First-principles data

formula & space group & system & method & remark & result & experiment \\
\hline
ordered In0.75Ga0.25Se0.75S0.25 & P3m1, no. 156 & neutral sulfur vacancy, 32-atom supercell & HSE06@PBE & - & calculated widest gap near the Fermi level 0.778 eV; calculated gap between filled and empty levels 0.778 eV & - \\
ordered Hf0.75Zr0.25O2 & Pmm2, no. 25 & substitutional indium impurity at the hafnium site (site 2 of 2), 1 out of 6 & hybrid DFT (HSE06) & - & calculated widest gap near the Fermi level 5.139 eV; calculated gap between filled and empty levels 0.000 eV & - \\
SnRbCsI6 & F-43m, no. 216 & substitutional antimony impurity at the tin site, 1 out of 4 & DFT (PBEsol) & doubtful: the moment doesn't fit the electron count, so bands are partly filled on this k-mesh & calculated widest gap near the Fermi level 1.281 eV; calculated gap between filled and empty levels 0.000 eV & - \\
InAl2Sb3 & I-4m2 & neutral In-on-Al antisite, 30-atom cell & hybrid DFT (HSE06) & - & calculated widest gap near the Fermi level 1.565 eV; calculated gap between filled and empty levels 1.565 eV & - \\
SiGe & P1 & neutral H interstitial, 36-atom cell & DFT (r2SCAN) & - & calculated widest gap near the Fermi level 0.312 eV; calculated gap between filled and empty levels 0.000 eV & Si0.5Ge0.5 (alloy, amorphous): optical gap = 1.43 eV (film, hydrogenated a-Si,Ge:H, about 50 at.% Ge, magnetron sputtered, Tauc plot) \\
scheelite-type WPbO4 & - & substitutional phosphorus impurity at the oxygen site, 1 out of 16 & PBE0 & doubtful & calculated widest gap near the Fermi level 1.839 eV & undoped WPbO4 (I41/a): optical gap = 3.8 eV (Urbach fit of room-temperature absorption edge) \\
ordered Ga0.75Al0.25P & P-4m2, no. 115 & substitutional arsenic impurity at the phosphorus site (next to 4 Ga), 1 out of 16 & PBE+D3(BJ) & - & calculated widest gap near the Fermi level 1.579 eV; calculated gap between filled and empty levels 1.579 eV & - \\
Mg2Zn4S3Se3 & P3m1 & - & PBEsol0 & - & calculated widest gap near the Fermi level 3.417 eV; calculated gap between filled and empty levels 3.417 eV & - \\
ordered Mg0.5Zn0.5O & R-3m, no. 166 & neutral zinc vacancy, 28-atom supercell & DFT-LDA & doubtful: the moment doesn't fit the electron count, so bands are partly filled on this k-mesh & calculated widest gap near the Fermi level 2.951 eV; calculated gap between filled and empty levels 0.000 eV & Mg0.5Zn0.5O (alloy): band gap = 4.5 eV (film, metastable solid solution) \\
ordered In0.5Ga0.5AlO3 & Cm, no. 8 & neutral oxygen vacancy (next to 2 Al, 1 Ga and 1 In), 30-atom supercell & HSE06@PBE & - & calculated widest gap near the Fermi level 3.375 eV; calculated gap between filled and empty levels 3.375 eV & - \\
GeSb2Se2Te2 & R3m, no. 160 & substitutional sulfur impurity at the selenium site (6-fold site), 1 out of 8 & hybrid DFT (HSE06) & - & calculated widest gap near the Fermi level 0.701 eV; calculated gap between filled and empty levels 0.701 eV & - \\
Ge3N4 & I-43d & - & revPBE & - & calculated widest gap near the Fermi level 1.701 eV; calculated gap between filled and empty levels 1.701 eV & - \\
Al3P2As & Imm2 & neutral Li interstitial, 30-atom cell & WC & - & calculated widest gap near the Fermi level 1.290 eV; calculated gap between filled and empty levels 0.000 eV & - \\
Al2CoO4 spinel & - & neutral oxygen vacancy, 56-atom supercell & DFT (PBEsol) & - & calculated widest gap near the Fermi level 0.642 eV; calculated gap between filled and empty levels 0.642 eV & Al2CoO4 (Fd-3m): band gap = 3.9 eV (powder, nanostructure, diffuse reflectance) \\
HfSSe & P3m1, no. 156 & - & HSE06@PBE & - & calculated widest gap near the Fermi level 1.338 eV; calculated gap between filled and empty levels 1.338 eV & - \\
Y2Se2HI & Pmm2, no. 25 & substitutional sulfur impurity at the selenium site (10-fold site), 1 out of 8 & HSE06@PBE & - & calculated widest gap near the Fermi level 1.119 eV; calculated gap between filled and empty levels 1.119 eV & - \\
GeBi4Te7 & P-3m1, no. 164 & - & hybrid DFT (HSE06) & - & calculated widest gap near the Fermi level 0.719 eV; calculated gap between filled and empty levels 0.719 eV & band gap = 0.21 eV (powder, temperature dependence of resistivity in the intrinsic region) \\
Be3CdS3Se & P3m1, no. 156 & substitutional arsenic impurity at the sulfur site (site 1 of 3), 1 out of 12 & DFT (PBEsol) & - & calculated widest gap near the Fermi level 1.075 eV; calculated gap between filled and empty levels 0.000 eV & - \\
ordered In0.25Ga0.75N & P63mc, no. 186 & neutral nitrogen self-interstitial, 48-atom supercell & hybrid DFT (HSE06) & doubtful & calculated widest gap near the Fermi level 1.421 eV & In0.25Ga0.75N (alloy, P63mc): band gap = 2.55 eV (film, 105 nm, 295 K, optical transmission) \\
SbSI & Pnma, no. 62 & substitutional tellurium impurity at the iodine site, dopant: Te, 25% & DFT-LDA & - & calculated widest gap near the Fermi level 1.098 eV; calculated gap between filled and empty levels 0.000 eV & undoped SbSI (paraelectric, Pnma): optical gap = 1.95 eV (300 K, optical absorption edge) \\
Sc2Ge2Te5 & P-3m1 & neutral Ge interstitial, 36-atom cell & HSEsol & doubtful: the step to a band edge, which was taken from another method's bands, may not hold here & calculated widest gap near the Fermi level 0.252 eV; calculated gap between filled and empty levels 0.000 eV & - \\
monoclinic InGaO3 & C2/m & Zn substituting for Ga, 1 in 6 & HSE06+D4 & - & calculated widest gap near the Fermi level 2.185 eV; calculated gap between filled and empty levels 0.338 eV; net spin moment of the cell 1 μB; largest spin moment on one atom 0.316 μB & undoped InGaO3 (β-Ga2O3 type, C2/m): band gap = 3.3 eV (approximate) \\
ZnScInO4 & R3m, no. 160 & neutral zinc vacancy, 28-atom supercell & hybrid DFT (HSE06) & doubtful & calculated widest gap near the Fermi level 1.714 eV; net spin moment of the cell 2 μB & - \\
MgZn2O3 & P3m1 & In substituting for Zn (site 4 of 4), 1 in 12 & DFT (PBE) & - & calculated widest gap near the Fermi level 0.806 eV; calculated gap between filled and empty levels 0.000 eV & MgZn2O3 (alloy, P63mc): band gap = 3.99 eV (film, optical transmission) \\